Calculated properties

## GdScO3 (space group Pnma)
r²SCAN+rVV10 results
spin moment of Gd: 6.85 μB

## ThOS (space group No. 129)
RPBE results
volume: 18.3 Å³/atom
lab value: volume = 17.66 Å³/atom (diffraction)

## KB6 (space group No. 221)
r2SCAN results
formation energy: -0.08 eV/atom

## CdP4 (space group No. 14)
SCAN results
formation energy: -0.12 eV/atom

## CaV2O6 (space group C2/m)
vdW-DF3-opt2 results
volume: 13.8 Å³/atom

## vacancy-ordered double perovskite Cs2TeI6
HSE06 results
lattice constant a: 12.004 Å
lab value: a = 11.7 Å (K2PtCl6 type, X-ray powder diffraction)

## xenotime HoPO4
HSE06+D3 results
isotropic shear modulus: 71.3 GPa
isotropic Young's modulus: 187 GPa
isotropic Poisson's ratio: 0.311
elastic constant C11: 313 GPa
elastic constant C12: 33.1 GPa
elastic constant C13: 106 GPa
lab value: Young's modulus = 170 GPa (polycrystal, 98% dense), Poisson's ratio = 0.299 (polycrystal, 98% dense)

## tetragonal TlS (space group No. 140)
PBE0 results
volume: 27.1 Å³/atom
lab value: volume = 25.76 Å³/atom (diffraction)